DFT results

Formula, Space group, Method, Remark, Result, observed
monoclinic Bi3TcO7, P21, r2SCAN, -, maximum magnetic moment on an individual atom 1.15 μ_B; volume magnetization μ0M 0.15 T; absolute value of the spin polarization at EF 100 %, -
AuV3O6, Pmn21, r2SCAN+U, the magnetic order is undecided, "maximum magnetic moment on an individual atom 1.03 μ_B; volume magnetization μ0M 0.33 T; absolute value of the spin polarization at EF 77 %; lowest energy among non-FM spin configurations, referenced to FM 0.0 meV per magnetic atom", -
orthorhombic Sr18Ni6O29, Pmmm, r2SCAN, the magnetic order is undecided, "maximum magnetic moment on an individual atom 0.71 μ_B; volume magnetization μ0M 0.05 T; absolute value of the spin polarization at EF 50 %; lowest energy among non-FM spin configurations, referenced to FM 0.0 meV per magnetic atom", -
monoclinic V2PdAu2, C2/m, r2SCAN, -, "maximum magnetic moment on an individual atom 2.21 μ_B; volume magnetization μ0M 0.00 T; absolute value of the spin polarization at EF 0.00 %; lowest energy among non-FM spin configurations, referenced to FM -117 meV per magnetic atom", -
monoclinic TiV2O6, C2/m, r2SCAN+U, the magnetic order is undecided, "maximum magnetic moment on an individual atom 0.73 μ_B; volume magnetization μ0M 0.20 T; lowest energy among non-FM spin configurations, referenced to FM 0.0 meV per magnetic atom", -
monoclinic Cu4MgCo5O10, Pm, r2SCAN+U, -, "maximum magnetic moment on an individual atom 2.32 μ_B; volume magnetization μ0M 0.00 T; lowest energy among non-FM spin configurations, referenced to FM -123 meV per magnetic atom", -
monoclinic CuMgCoO3, C2, r2SCAN+U, -, "maximum magnetic moment on an individual atom 2.55 μ_B; volume magnetization μ0M 0.00 T; lowest energy among non-FM spin configurations, referenced to FM -11 meV per magnetic atom", -
tetragonal Co5Cu3Be6, P4/mmm, PBEsol, the magnetic order is undecided, "maximum magnetic moment on an individual atom 1.58 μ_B; volume magnetization μ0M 0.14 T; absolute value of the spin polarization at EF 17 %; lowest energy among non-FM spin configurations, referenced to FM 2 meV per magnetic atom", -
rhombohedral PbMnZrO5, R-3, r2SCAN+U+rVV10, the magnetic order is undecided, "maximum magnetic moment on an individual atom 2.64 μ_B; volume magnetization μ0M 0.36 T; lowest energy among non-FM spin configurations, referenced to FM 0.0 meV per magnetic atom", -
rhombohedral Fe3AsO6, R3, r2SCAN+U, the magnetic order is undecided, "maximum magnetic moment on an individual atom 3.68 μ_B; volume magnetization μ0M 0.36 T; lowest energy among non-FM spin configurations, referenced to FM -191 meV per magnetic atom", -
CrB2, P63/mmc, r2SCAN, the magnetic order is undecided, "maximum magnetic moment on an individual atom 0.27 μ_B; volume magnetization μ0M 0.00 T; absolute value of the spin polarization at EF 0.00 %; lowest energy among non-FM spin configurations, referenced to FM -3 meV per magnetic atom", "CrB2 (hexagonal C32 (AlB2-type), P6/mmm): ordered moment = 0.5 μB (single crystal, for Cr, neutron scattering)"
Fe3C4H6S3, C2/m, r2SCAN, -, maximum magnetic moment on an individual atom 2.91 μ_B; volume magnetization μ0M 0.00 T, -
trigonal CoHf2Se6, P-3m1, r2SCAN+rVV10, the magnetic order is undecided, "maximum magnetic moment on an individual atom 0.14 μ_B; volume magnetization μ0M 0.01 T; absolute value of the spin polarization at EF 6 %; lowest energy among non-FM spin configurations, referenced to FM 0.0 meV per magnetic atom", -
Cu2MoO6, Pbcn, r2SCAN, -, "maximum magnetic moment on an individual atom 0.83 μ_B; volume magnetization μ0M 0.00 T; lowest energy among non-FM spin configurations, referenced to FM -17 meV per magnetic atom", -
monoclinic CaLa2IrO6, P21/c, r2SCAN+rVV10, the magnetic order is undecided, "maximum magnetic moment on an individual atom 0.49 μ_B; volume magnetization μ0M 0.09 T; lowest energy among non-FM spin configurations, referenced to FM 1 meV per magnetic atom", -
V2AsO6, C2, r2SCAN+U, -, "maximum magnetic moment on an individual atom 1.51 μ_B; volume magnetization μ0M 0.40 T; lowest energy among non-FM spin configurations, referenced to FM 2 meV per magnetic atom", -
monoclinic Mg3Mo2O6, C2/m, r2SCAN+U, -, "maximum magnetic moment on an individual atom 1.71 μ_B; volume magnetization μ0M 0.00 T; lowest energy among non-FM spin configurations, referenced to FM -286 meV per magnetic atom", -
orthorhombic Li8Mn3Si4O15, Cmc21, r2SCAN+U, -, "maximum magnetic moment on an individual atom 3.87 μ_B; volume magnetization μ0M 0.00 T; lowest energy among non-FM spin configurations, referenced to FM -175.5 meV per magnetic atom", -
monoclinic BiMnO3, P21/c, r2SCAN+U, -, "maximum magnetic moment on an individual atom 3.99 μ_B; volume magnetization μ0M 0.76 T; lowest energy among non-FM spin configurations, referenced to FM 16 meV per magnetic atom", "BiMnO3 (C2/c): net moment = 0.78 μB/atom (at 5 K); BiMnO3 (monoclinic perovskite, C2): ordered moment = 3.2 μB (for Mn, 20 K, neutron powder diffraction)"
monoclinic BaLa5Ga3, P21/c, r2SCAN, -, "maximum magnetic moment on an individual atom 0.24 μ_B; volume magnetization μ0M 0.08 T; absolute value of the spin polarization at EF 81 %; lowest energy among non-FM spin configurations, referenced to FM 8 meV per magnetic atom", -
orthorhombic NiMo2O7, Pnna, r2SCAN+U+rVV10, the magnetic order is undecided, "maximum magnetic moment on an individual atom 1.69 μ_B; volume magnetization μ0M 0.00 T; lowest energy among non-FM spin configurations, referenced to FM 0.0 meV per magnetic atom", -
YSnVS5, C2/m, r2SCAN+rVV10, the magnetic order is undecided, "maximum magnetic moment on an individual atom 1.66 μ_B; volume magnetization μ0M 0.14 T; absolute value of the spin polarization at EF 2 %; lowest energy among non-FM spin configurations, referenced to FM 0.0 meV per magnetic atom", -
EuTa2S6, Pbcn, r2SCAN, -, "maximum magnetic moment on an individual atom 6.68 μ_B; volume magnetization μ0M 0.41 T; lowest energy among non-FM spin configurations, referenced to FM 2 meV per magnetic atom", -
monoclinic La6NbNi, P21/m, r2SCAN, the magnetic order is undecided, "maximum magnetic moment on an individual atom 0.06 μ_B; volume magnetization μ0M 0.02 T; absolute value of the spin polarization at EF 10 %; lowest energy among non-FM spin configurations, referenced to FM 1 meV per magnetic atom", -